DFT results

TiNbCN (R3m), neutral C-on-N antisite, 28-atom cell, from the pure elements by GGA-PBEsol (remark: doubtful: it includes the strain energy of another functional's geometry) → defect formation energy 1.55 eV
PbNbO3 (lead niobium oxide) (Pm-3m, cubic) by r²SCAN → density of states within about 0.4 eV of the Fermi level 0.371 states/eV per atom, shear modulus (Hill average) 41.66 GPa, Young's modulus (Hill average) 116.7 GPa, elastic constant C11 346.2 GPa, elastic constant C12 119.4 GPa, elastic constant C44 18.01 GPa
MnP-type platinum monogermanide, (010) surface plane, 3.7 Å slab by revPBE (remark: doubtful) → density of states within about 0.2 eV of the Fermi level 0.321 states/eV per atom
dimanganese antimonide (P4/nmm, tetragonal), (100) surface plane, 3.9 Å slab by GGA-PBEsol (remark: not the ground state) → mean distance to the nearest neighbour 2.642 Å, distance between the film's outermost nuclei 2.882 Å, shortest distance between two atoms 2.622 Å
SnGeTeSe (Pm, monoclinic) by rev-vdW-DF2 → energy of formation -0.24 eV/atom
CSi3 (R-3, rhombohedral) by GGA-PBE → volume 13.7 Å³/atom
wurtzite zinc(II) sulfide (P63mc, hexagonal), neutral Zn vacancy, cell size N_atoms = 36 by r2SCAN+rVV10 (remark: doubtful: the moment doesn't fit the electron count, so bands are partly filled on this k-mesh) → theoretical widest gap near the Fermi level 2.757 eV, theoretical gap between filled and empty levels 0.000 eV; vs observed: undoped ZnS (2H, P63mc): band gap = 3.91 eV (2 K, gap at Gamma)
tungsten disulphide (P63/mmc, hexagonal), isolated sheet, N = 2 layers by LAK → ionization energy 5.44 eV; vs observed: WS2 (R3m): ionisation energy = 5.74 eV (film, 1 layer)
Hg2ZnTeS2 (Imm2) by r²SCAN → lattice constant a 4.246 Å, lattice constant b 12.50 Å, lattice constant c 6.013 Å, density 6.851 g/cm³, mean distance to the nearest neighbour 2.465 Å, shortest distance between two atoms 2.325 Å
Li2VO2 (lithium vanadium oxide) (C2/m, monoclinic) by GGA-PBEsol → lattice constant a 5.151 Å, lattice constant b 3.120 Å, lattice constant c 5.258 Å
MgHfTiO5 (C2/m) by SevenNet-l3i5+D3(BJ) (machine-learned potential) → lowest optical phonon at the zone centre (negative if imaginary) 83.68 cm⁻¹
B2 ZnAu (Pm-3m, cubic), (110) surface plane, 11.2 Å slab by WC → work function 4.95 eV
Na3CaLuSe4 (sodium calcium lutetium selenide) (P-43m, cubic), neutral Na-on-Ca antisite, vs. pure elements, 36 atoms/cell by GGA-PBE → defect formation energy 1.86 eV
WMo3Ge4Si4 (P4mm), As substituting for Si (next to 3 Ge, 3 Mo, 2 Si and 2 W), 1 in 8 by GGA-PBE → density of states within about 0.4 eV of the Fermi level 0.225 states/eV per atom
intermetallic AlW2 (Fmmm, orthorhombic), (001) surface plane, 13.1 Å slab by GGA-PBE (remark: doubtful: it includes the strain energy of another functional's geometry) → surface energy 3.51 J/m2
zirconium(I) bromide (R-3m, rhombohedral), isolated sheet, N = 2 layers by GGA-PBE → theoretical band gap 0.00 eV
MoSn3S8 (R-3m) by GGA-PBE → lattice constant a 7.499 Å, lattice constant c 17.77 Å
L12 Pd3Ti (Pm-3m, cubic), (111) surface plane, 6.7 Å slab by GGA-PBEsol → work function 5.02 eV
disodium selenate (Fddd, orthorhombic), neutral Na vacancy, cell size N_atoms = 28 by GGA-PBEsol → net spin moment of the cell 0.999 μB, largest spin moment on one atom 0.083 μB
NaHg (Cmcm) by r²SCAN → density of states within about 0.4 eV of the Fermi level 0.370 states/eV per atom
hexagonal lanthanum(III) oxide, (11-20) surface plane, 7.8 Å slab by vdW-DF2 → ionization energy 4.03 eV
KNbO3 (Amm2), W substituting for Nb, under -1% of biaxial strain in the (100) plane, 25% W by GGA-PBEsol (remark: doubtful) → net spin moment of the cell 0.246 μB, largest spin moment on one atom 0.067 μB
GaBAsSb (R3m, rhombohedral), (11-20) surface plane, 5.8 Å slab by PBE+D3 → work function 4.87 eV
ZrSnS2Se2 (P2/m), sheet, 2 layers by PBE+D3(BJ) → cleavage energy 0.39 J/m2
Hf2Zr2CN3 (R3m) by GGA-PBEsol → volume 11.8 Å³/atom
HgMnSeTe (P3m1, trigonal), (11-20) surface plane, 4.4 Å slab by HSE (remark: not the ground state) → net moment 1.25 μB/atom
GaAlP2 (gallium aluminum phosphide) (P3m1, trigonal) by TPSS → hole mass (harmonic mean over directions) 0.334 m_e
HfTi3N2 (Amm2), (010) surface, 6.9 Å film by r²SCAN → surface energy 2.35 J/m2
LiCoAs (lithium cobalt arsenide) (P4/nmm, tetragonal), (001) surface plane, 12.1 Å slab by DFT-LDA → work function 2.96 eV
TaCl2I2 (Immm, orthorhombic), neutral Cu interstitial, cell size N_atoms = 30 by rev-vdW-DF2 → net spin moment of the cell 0.902 μB, largest spin moment on one atom 0.177 μB
Na4ZnCdS4 (sodium zinc cadmium sulfide) (I222, orthorhombic), (001) surface plane, 16.3 Å slab by PET-MAD-S 1.6+D3(BJ) (machine-learned potential) → surface energy 0.47 J/m2
Cu2Sb-type manganese aluminum germanide, (100) surface plane, 7.7 Å slab by GGA-PBEsol → surface energy 1.64 J/m2